Computed values

cubic caesium lead chloride, (001) in-plane biaxial strain of +0.5% by vdW-DF-C09 → volume 36 Å^3/atom; vs lab value: unstrained CsPbCl3 (Pm-3m): volume = 35.22 Å³/atom (diffraction)
zinc fluorozirconate (space group P-31c) by SevenNet-l3i5 (machine-learned potential) → volume 15 Å^3/atom
Ni3Cu2Zn3 (space group Immm), (001) in-plane biaxial strain of -1.5% by PET-OMat-S (machine-learned potential) → volume 12 Å^3/atom
SbSe2 (space group Pa-3) by rev-vdW-DF2 → volume 27 Å^3/atom
CdLaAu2Zn2 (space group P-3m1) by SevenNet-0 (machine-learned potential) → volume 21 Å^3/atom
Ga2AlB2As5 (space group Cm), (010) in-plane biaxial strain of +0.5% by DFT (r2SCAN) → volume 19 Å^3/atom
FrRb2SbTe4 (space group I-42m) by DFT (PBEsol) → volume 43 Å^3/atom
Zr3TiC2Sn2 (space group P3m1) by DFT (PBEsol) → volume 17 Å^3/atom
RuCo2Ni2Si10 (space group R3m), at 6 GPa by DFT (r2SCAN) → volume 13 Å^3/atom
BaLaFeAsO6 (space group Cm) by SevenNet-0 (machine-learned potential) → volume 13 Å^3/atom
Fe5Pt4Pd (space group Pmmm), 4 GPa by DFT (PBEsol) → volume 13 Å^3/atom
Na5CuN2 (space group I4/mmm) by DFT (PBEsol) → volume 23 Å^3/atom